With PET-OMAD-S+D3(BJ) (machine-learned potential), we obtain for HfSiO4 (Cmmm) (at 5 GPa) a volume of 9.8 Å³ per atom. In the lab, HfSiO4 (I41/amd) at ambient pressure shows a volume of 10.73 Å³/atom (diffraction).

Calculations on CuGeSSe (Pm) with rev-vdW-DF2 yield a formation energy of -0.20 eV per atom.

Calculations on rhombohedral CdSnO₃ (#155) (+3% biaxial strain in the (11-20) plane) with MACE-MPA-0 (machine-learned potential) yield an energy relative to the unstrained cell of 13.11 meV/atom and a mean in-plane stress, positive in tension of 5.057 GPa.

Calculations on Pb3ZnSSe3 (R3m) with DFT (PBE) yield a density of 6.083 g/cm³, a mean distance to the nearest neighbour of 2.596 Å, a lattice constant a of 8.364 Å, a lattice constant c of 12.92 Å and a mean distance from the Pb site to its 4 nearest neighbours of 2.959 Å.

Calculations on NiAs-type CrSb (+2.4% biaxial strain in the (10-10) plane) with DFT (PBEsol) yield a volume of 19.8 Å³ per atom. Experimentally, unstrained CrSb (P63/mmc) has a volume of 19.88 Å³/atom (diffraction).

Calculations on hexagonal ordered Ge₀.₅Si₀.₅C (#187) with DFT-LDA yield a calculated band gap of 1.35 eV.

Calculations on Bi3Fe2CoO9 (C2/m) with PBE+U yield a largest spin moment on one atom of 4.210 μB.

With hybrid DFT (HSE06), we obtain for a two-dimensional crystal of GaTe (+0.8% biaxial strain in its plane) an ionization energy of 5.69 eV.

Calculations on β-CsCrCl₃ with DFT (r2SCAN) (remark: not the ground state) yield a calculated band gap of 0.77 eV.

Calculations on tetragonal Ba₂Mn₂OSe₂F₂ (#139) (spins alternating (101) planes) with DFT (PBE) yield a largest spin moment on one atom of 4.443 μB and an energy relative to the ferromagnetic start of -167.7 meV per Mn atom.

Calculations on trigonal PbZnSSe (#156) (+1.5% uniaxial strain along [1-100]) with DFT-LDA (remark: doubtful: the gap is so narrow that the bands may be crossed or inverted) yield a calculated smallest direct gap of 0.257 eV.

Calculations on tetragonal RbN₂ (#139) (on the lattice of CsN2) with DFT (PBEsol) (remark: without LO-TO splitting) yield a highest zone-center phonon of 1937 cm⁻¹.